DFT results

Within PET-OMat-S (machine-learned potential), orthorhombic CrWB2 (space group Amm2, no. 38) (ε_biax = +1.2% in the (100) plane) is found to have a volume of 10 Å³/atom. Within r²SCAN, orthorhombic Ba2PbTiO6 (space group Pmm2, no. 25) (-3.6% uniaxial strain parallel to [100]) (remark: doubtful: two programs disagree under PBEsol) is found to have a hole mass (harmonic mean over directions) of 2.301 m_e. tetragonal ordered Ge0.5Sn0.5O2 (space group P-4m2, no. 115) was studied in PBEsol, where its density equals 6.639 g/cm³, its mean distance to the nearest neighbour equals 1.926 Å, its lattice constant a equals 3.389 Å, its lattice constant c equals 5.560 Å and its mean distance from the Ge site to its 4 nearest neighbours equals 1.885 Å. Within PBE, awaruite (Ni3Fe) (ε_biax = +1% in the (001) plane) is found to have a volume of 11 Å³/atom. When unstrained Ni3Fe (Pm-3m) is measured, the volume is 11.14 Å³/atom (diffraction). Within PET-OMat-S (machine-learned potential), Pb2HfTiO6 (space group P4mm) (at 5 GPa) is found to have a volume of 13 Å³/atom. 4H-SiC (initialized in the P63mc phase) was studied in LDA, where its energy relative to the P3m1 structure equals -806.6 meV/atom. Within PBE, monoclinic ordered Sn0.5Si0.5O2 (space group P2, no. 3) (ε_biax = +2% in the (001) plane) is found to have a volume of 16 Å³/atom. tetragonal BaFe2ZrO6 (space group P4/mmm, no. 123) was studied in r²SCAN, where its magnetic moment equals 0.8 μB/atom. Within optB86b-vdW, rhombohedral ordered Sn0.25Si0.75O2 (space group R3m, no. 160) is found to have an electron effective mass of 0.73 m_e. orthorhombic HfSiO4 (space group Cmmm, no. 65) was studied in r2SCANh, where its computed smallest direct gap equals 3.301 eV. monoclinic Nb2ZrN3 (space group P2/m, no. 10) was studied in r²SCAN, where its mean distance from the Nb site to its 6 nearest neighbours equals 2.230 Å. tetragonal TiNbO4 (space group P-42_1m, no. 113) was studied in MACE-MPA-0 (machine-learned potential), where its elastic constant C44 equals 72.00 GPa, its Poisson's ratio (Hill average) equals 0.332, its longitudinal speed of sound in a polycrystal equals 7.723 km/s, its transverse speed of sound in a polycrystal equals 3.875 km/s and its elastic Debye temperature equals 572.8 K. Within rSCAN, hexagonal TiMn2 (space group P6_3/mmc, no. 194) (+1.5% uniaxial strain parallel to [1-100]) is found to have a density of states within about 0.4 eV of the Fermi level of 1.197 states/eV per atom. Within r²SCAN, rhombohedral MgInAlO4 (space group R3m, no. 160) (pressurized to 3 GPa) is found to have a volume of 11 Å³/atom. Within PBEsol, OsFeNi6 (space group C2/m) (+3% biaxial strain in the (001) plane) is found to have a density of states within about 0.2 eV of the Fermi level of 1.225 states/eV per atom, a spin polarisation near the Fermi level of -16.10 % and a largest spin moment on one atom of 2.955 μB. CoAlO3 (space group R-3) (at 6 GPa) was studied in PBE (remark: doubtful), where its hole mass (harmonic mean over directions) equals 3.978 m_e. Within PBEsol, rhombohedral ordered Mg0.5Zn0.5S (space group R3m, no. 160) is found to have a density of 3.062 g/cm³, a mean distance to the nearest neighbour of 2.352 Å, a lattice constant a of 3.887 Å, a lattice constant c of 19.13 Å and a mean distance from the S site to its 4 nearest neighbours of 2.384 Å. rhombohedral InGaO3 (space group R3c, no. 161) ([1-100], [11-20] shear strain component = +1.8%) was studied in PBEsol, where its mean distance to the nearest neighbour equals 1.977 Å, its shortest distance from Ga to its first shell of neighbours equals 1.937 Å and its longest distance from Ga to its first shell of neighbours equals 2.122 Å. monoclinic NaAgO2 (space group C2/m, no. 12) ([010], [100] shear strain component = +4.5%) was studied in PBEsol, where its energy relative to the unstrained cell equals 1.347 meV/atom and its shear stress equals 0.730 GPa. Within PBEsol, Pt2ReGa (space group Fm-3m) (remark: without LO-TO splitting) is found to have a highest zone-center phonon of 151 cm-1. Within r²SCAN, triclinic Li4AlGa3O8 (space group P1, no. 1) (ε_biax = -1.2% in the (001) plane) is found to have a lattice constant a of 4.920 Å, a lattice constant b of 5.304 Å, a lattice constant c of 6.399 Å, a density of 3.897 g/cm³, a mean distance to the nearest neighbour of 1.847 Å and a shortest distance from Al to its first shell of neighbours of 1.761 Å. tetragonal WIrO6 (space group P4/mmm, no. 123) (ε_biax = -0.5% in the (100) plane) was studied in LDA, where its density of states within about 0.2 eV of the Fermi level equals 0.394 states/eV per atom. monoclinic GaAl5Sb3As3 (space group Pm, no. 6) (+0.5% uniaxial strain parallel to [001]) was studied in HSE06@PBE, where its computed band gap equals 1.2 eV. tetragonal Nb4CN2 (space group I4/mmm, no. 139) (ε_biax = +1.5% in the (001) plane) was studied in LAK, where its density of states within about 0.2 eV of the Fermi level equals 0.444 states/eV per atom.